RbFeMo₂O₈ (rubidium iron molybdate) (P3̄m1); DFT-PBEsol; formation energy per atom -1.89 eV per atom
B33 NiZr (Cmcm); vdW-DF3-opt2; formation energy per atom -0.51 eV per atom; vs experiment: formation enthalpy -101 kJ/mol, or -0.5234 eV/atom (298 K, direct synthesis calorimetry)